First-principles data

K2MgGeO4 (space group Pca21) | HSE06 | ΔE_f -2.06 eV atom⁻¹
orthorhombic AlGaCuNb (space group #47) | r²SCAN | bulk modulus K 151 GPa
cubic TiLiO2 (space group #227) | r²SCAN | mean atomic volume 9.1 Å³ per atom
AgI (space group P63mc) | optB86b-vdW | mean atomic volume 31.7 Å³ per atom [experiment: AgI (P6mm): volume 34.45 Å³/atom (diffraction)]